r2SCAN gives V2Fe2O7 in C2/m, monoclinic an atomic volume of 11.9 Å³ per atom.
PBE gives D019 titanium trialuminide an atomic volume of 15.9 Å³ per atom.
HSEsol predicts that NaAgCl3 in Cc has an atomic volume of 24.1 Å³ per atom.
r2SCAN predicts that VTi2C2 in Cm, monoclinic has an atomic volume of 11.5 Å³ per atom.
HSE06 predicts that ScFeMnO4 in Imma, orthorhombic has an atomic volume of 11.6 Å³ per atom.
r2SCAN predicts that Sr2SnSe4 in I41/a has an atomic volume of 36.1 Å³ per atom.
r2SCAN gives Os2GdSi2 in I4/mmm, tetragonal an atomic volume of 16.9 Å³ per atom.
r2SCAN predicts that Ac2BaP2 in P4/nmm, tetragonal has an atomic volume of 38.7 Å³ per atom.
r2SCAN predicts that ThLu2SrO6 in Pmc2_1, orthorhombic has an atomic volume of 14.5 Å³ per atom.
r2SCAN predicts that PtUAs in P6_3/mmc, hexagonal has an atomic volume of 21.0 Å³ per atom.
Measurements on KSbSe2 (P-1) find a volume of 30.48 Å³/atom (diffraction). r²SCAN+rVV10 predicts that KSbSe2 in Pm, monoclinic has an atomic volume of 30.5 Å³ per atom.
r2SCAN gives Ir2BaB2C in I4/mmm, tetragonal an atomic volume of 13.7 Å³ per atom.
r2SCAN gives Na2ThGe2O7 in C2/c an atomic volume of 14.7 Å³ per atom.
PBE predicts that CsRbCa2H6 in Fm-3m has an atomic volume of 19.2 Å³ per atom.
r2SCAN predicts that PdMnAs in P-62m, hexagonal has an atomic volume of 16.1 Å³ per atom.
r2SCAN predicts that ScSbO4 in I-4m2, tetragonal has an atomic volume of 13.3 Å³ per atom.
PBE gives LiPdAs in P63/mmc an atomic volume of 15.5 Å³ per atom.
PBE gives Pt3EuCa2P3 in P-62m, hexagonal an atomic volume of 20.5 Å³ per atom.
PBE gives PdNi4La in Cmmm, orthorhombic an atomic volume of 15.3 Å³ per atom.
r2SCAN gives Mg3CrSe4 in Pm-3m an atomic volume of 20.1 Å³ per atom.
r²SCAN+rVV10 predicts that K2Sn2S5 in C2/c has an atomic volume of 26.1 Å³ per atom.
r2SCAN gives Cr4Zr3Ge4 in I4/mmm, tetragonal an atomic volume of 16.9 Å³ per atom.
As measured, CuSiO3 (R-3) has a volume of 15.50 Å³/atom (diffraction). rev-vdW-DF2 gives copper metasilicate in C2/c, monoclinic an atomic volume of 10.5 Å³ per atom.
PBE gives GaTiAu2 in Fm-3m, cubic an atomic volume of 17.0 Å³ per atom.
r2SCAN gives Fe12Th in I4/mmm, tetragonal an atomic volume of 13.5 Å³ per atom.
r²SCANh gives BaTiAs2O8 in C2/m, monoclinic an atomic volume of 14.7 Å³ per atom.
PBE gives Sn2MgDy2 in P4/mbm, tetragonal an atomic volume of 26.5 Å³ per atom.
r2SCAN predicts that Co3TeSe2 in Pmmn has an atomic volume of 22.2 Å³ per atom.
r²SCAN+U predicts that KV4O2F5 in Pmm2 has an atomic volume of 12.3 Å³ per atom.
PBE predicts that CoLaSi in I4_1md, tetragonal has an atomic volume of 20.2 Å³ per atom.
r2SCAN gives Ca2Er6P7 in Fm-3m an atomic volume of 23.9 Å³ per atom.
r2SCAN predicts that MoTaO4 in I4_1md, tetragonal has an atomic volume of 11.9 Å³ per atom.